{"compound": "zincblende boron monophosphide", "method": "PBE+D3(BJ)", "atomic volume [Å³ per atom]": 11.7, "expt.": "volume = 11.68 Å³/atom (diffraction)"}
{"compound": "ZrSiS4", "space_group": "Cmmm", "method": "SevenNet-l3i5 (machine-learned potential)", "atomic volume [Å³ per atom]": 20.6}